Calculations on Ga6P4SbAs [C222, #21] with DFT-PBEsol yield a bulk elastic modulus of 75 GPa.
Calculations on MgBeCd2Te4 [P3m1, #156] (at the lattice parameters of MgBeZn2Te4) with r2SCAN0 yield a calculated direct gap E_g,dir of 3.349 eV.
Measurements on Ge (Fd-3m) find a volume of 22.63 Å³/atom (diffraction). Calculations on hexagonal-diamond Ge [P6_3/mmc, #194] with DFT (LDA) yield a volume of 22.3 Å³ per atom.
Calculations on BTe [Fmm2, #42] with GLLB-SC yield a calculated E_g of 1.96 eV.